Calculated properties

| compound | space group | case | functional | remark | result | experimental value |
|---|---|---|---|---|---|---|
| ordered Zr0.5Hf0.5Si0.5Ge0.5 | Pmmm | - | TPSS | - | calculated energy gap 0.0 eV | - |
| BiTl2SbTe4 | C2/m | - | PBEsol | - | unit cell dimension a 15.59 Å; b 4.458 Å; c-axis lattice parameter 7.723 Å; D_calc 7.842 g cm⁻³; mean NN distance 3.143 Å; lattice angle β of the conventional cell 99.48 ° | - |
| Ge3Hf3N8 | P-6 | -1% biaxial strain parallel to (0001) | r2SCAN | - | unit cell dimension a 8.426 Å; c-axis lattice parameter 3.274 Å; D_calc 7.138 g cm⁻³; mean NN distance 1.896 Å; minimum first-shell coordination distance d_min of Ge 1.831 Å; longest Ge–neighbour distance in the first coordination sphere 1.908 Å | - |
| Al2Mg3N4 | C2/c | - | PBE | doubtful | hole effective mass (harmonic mean over directions) 0.742 m₀ | - |
| InGaAl4As6 | C222 | +1.2% biaxial strain in the (001) plane | LDA | - | hole effective mass (harmonic mean over directions) 0.155 m₀ | - |
| Li4PH | I41/a | - | LDA | - | calculated E_g (direct) 1.572 eV | - |
| Al2YScO6 | R3 | - | MACE-MPA-0 (machine-learned potential) | without LO-TO splitting | ω_max(Γ) 720 cm⁻¹ | - |
| ordered Sn0.5Ge1.5SiN4 | Pm | +2.4% uniaxial deformation along [100], cell otherwise fixed | mBJ | - | effective mass of electrons 0.35 m₀ | - |
| Zn2MgO3 | I-4m2 | +1% biaxial strain parallel to (100) | rigid-ion Morse (force field) | - | atomic volume 12 Å3/atom | - |
| NiRuSi4 | R-3m | - | PBEsol | - | compression modulus 166 GPa | - |
| TaAl3 | I4/mmm | - | PBE | - | D(E) averaged from about 0.2 eV below to about 0.2 eV above E_F 0.391 states/eV per atom | - |
| FeNa4O3 | Cc | +2% uniaxial deformation along [001], cell otherwise fixed | revTPSS | - | maximum spin magnetic moment on a single atom 3.365 Bohr magnetons | - |
| cubic CsPbBr3 | Pm-3m | - | GW (G₀W₀@PBE) | - | calculated E_g (direct) 2.499 eV | - |
| NiCo3Si8 | Cmmm | +1% biaxial strain parallel to (010) | PBE | - | atomic volume 13 Å3/atom | - |
| HfZrO4 | Pc | +1.6% uniaxial strain along [010] | PBEsol | - | atomic volume 11 Å3/atom | - |
| HgMg2SeTe2 | I-4m2 | - | PBEsol | - | Debye temperature from elastic constants 170.4 K | - |
| ordered AlP0.75As0.25 | Amm2 | - | PET-OMat-S (machine-learned potential) | - | Debye temperature from elastic constants 487.6 K | - |
| Mg2AsO5 | Pnnm | uniaxial [010] strain of -2% | PBEsol | - | E_strain 1.414 meV/atom; σ (uniaxial, tension positive) -1.456 GPa | - |
| lithium metaniobate | P21/c | - | vdW-DF | - | calculated E_g (direct) 3.401 eV | LiNbO3 (R3c): smallest direct gap = 4.12 eV (optical absorption) |
| SnAgNi2 | Fm-3m | (111) in-plane biaxial strain of +2.4%, no out-of-plane cell relaxation | PBEsol | - | DOS at the Fermi level 0.588 states/eV per atom; mean Fermi velocity ⟨v_F⟩ 6.029 10⁵ m/s; E_strain 17.28 meV/atom; direction-averaged in-plane stress σ_ip (positive for tension) 7.628 GPa | - |
| MnTiSr2O6 | P4/mmm | - | PBE | - | maximum spin magnetic moment on a single atom 2.577 Bohr magnetons | - |
| Al2Ga2Sc3LuO12 | R3 | uniaxial [0001] strain of -1.2% | PBE | without LO-TO splitting | ω_max(Γ) 685 cm⁻¹ | - |
| orthorhombic molybdenum digermanide | - | - | MACE-MPA-0 (machine-learned potential) | - | atomic volume 16 Å3/atom | volume = 15.65 Å³/atom (diffraction) |
| TlSbO2 | P4mm | - | PBEsol+D3(BJ) | - | hole effective mass (harmonic mean over directions) 0.706 m₀ | - |